Calculated properties

Pb2SSe in R-3m | DFT (PBEsol) | volume: 26.9 A^3/atom
Co4Cu in Immm | MEAM (force field) | volume: 11.3 A^3/atom
face-centered cubic potassium metal | MACE-MPA-0 (machine-learned potential) | volume: 77.3 A^3/atom; vs measured: K (Im-3m): volume = 72.23 Å³/atom (78 K, diffraction)
In2GaAs3 in Cm | r2SCAN meta-GGA | volume: 26.5 A^3/atom
TiNbRu2 in P4/mmm | MACE-MPA-0 (machine-learned potential) | volume: 15.3 A^3/atom
TiF2Br2 in Cmmm | optB88-vdW | volume: 24.6 A^3/atom
CoNi3Si2 in P21/m | DFT-LDA | volume: 10.2 A^3/atom
MnFeTa2O8 in Cm | DFT (PBE) | volume: 13.0 A^3/atom
W3MoS4Te3Se in Pm | MACE-MPA-0+D3(BJ) (machine-learned potential) | volume: 20.4 A^3/atom
sulvanite Cu3VS4 | BLYP | volume: 21.7 A^3/atom; vs measured: volume = 19.59 Å³/atom (diffraction)
In2SeS in R3m | BLYP+D3 | volume: 29.7 A^3/atom
NaC (sodium carbide) in I41/acd | PET-OMAD-S (machine-learned potential) | volume: 17.7 A^3/atom; vs measured: volume = 17.13 Å³/atom (diffraction)